| crystal | symmetry | case | measured | theory | remark | result |
|---|---|---|---|---|---|---|
| cubic KBa2O6I | Fm-3m | - | - | SevenNet-l3i5 (machine-learned potential) | - | modulus of rigidity (Hill average) 29.35 GPa; Young's modulus (Voigt–Reuss–Hill average) 77.86 GPa; stiffness matrix element C11 157.2 GPa; stiffness matrix element C12 33.41 GPa; stiffness matrix element C44 16.89 GPa; Poisson's ratio (Voigt–Reuss–Hill average) 0.326 |
| monoclinic V2MoO8 | C2/m | under 6 GPa pressure | V2MoO8 (Cmm2) at ambient pressure: volume = 13.18 Å³/atom (diffraction) | HSE06 | - | volume per atom 11.9 Å³ per atom |
| tetragonal CdMnSi | P4/nmm | keeping the MgMnSi lattice | - | LDA | - | total magnetic moment per atom 0.56 μB/atom |
| SrSnCuSe3 | P21/m | - | - | PET-OMat-S (machine-learned potential) | - | bulk modulus 31 GPa |
| B1 YN | - | - | volume = 14.50 Å³/atom (diffraction) | LDA | - | volume per atom 14.0 Å³ per atom |
| GeTeS4 | P2/m | - | - | rev-vdW-DF2 | - | calculated E_g 0.00 eV |
| WNI | - | two-dimensional structure | - | r2SCAN | - | work function φ 3.47 eV |
| tetragonal NOClF4 | I4cm | under 2 GPa pressure | - | r2SCAN50 | - | calculated E_g 7.71 eV |
| rhombohedral ordered Zr0.25Ti0.75S2 | R-3m | - | - | rVV10 | without LO-TO splitting | top zone-centre optical mode 341 cm^-1 |
| tetragonal N | P42/mnm | under 1 GPa pressure | N (solid) at ambient pressure: density = 1.03 g/cm³ (frozen solid) | HSE06+D3 | - | unit-cell edge length c 5.078 Å; density ρ 1.287 g/cm3; ⟨d_NN⟩ 1.101 Å |
| monoclinic Cr3NiP4 | Cc | - | - | r2SCAN | doubtful: it includes the strain energy of another functional's geometry | energy relative to the ordered Pm structure 25.47 meV per atom |
| rhombohedral MoIr | R-3m | - | - | r2SCAN | - | density of states within about 0.2 eV of the Fermi energy 0.770 states/eV per atom; avg. Fermi velocity v_F 6.584 10⁵ m/s; total energy with respect to the Pmma structure 231.2 meV per atom |
| Zr6RuSi2 | P-62m | - | - | r2SCAN | - | stiffness matrix element C33 138.2 GPa; stiffness matrix element C44 67.83 GPa; Poisson's ratio (Voigt–Reuss–Hill average) 0.341; v_L (polycrystal) 5.332 km s⁻¹; shear sound speed (polycrystalline) 2.620 km s⁻¹; θ_D from elastic constants 324.3 K |
| cubic Bi12HfO20 | I23 | +1.2% (001) biaxial strain | - | PBEsol | - | conduction-band effective mass 0.51 m_0 |
| C16H4Cl4N4 | P-1 | at 4 GPa | - | r2SCAN+D3(BJ)-ATM | - | conduction-band effective mass 1.18 m_0 |
| trigonal Hf6N6TeS2 | P-31m | - | - | HSE06 | without LO-TO splitting | top zone-centre optical mode 691 cm^-1 |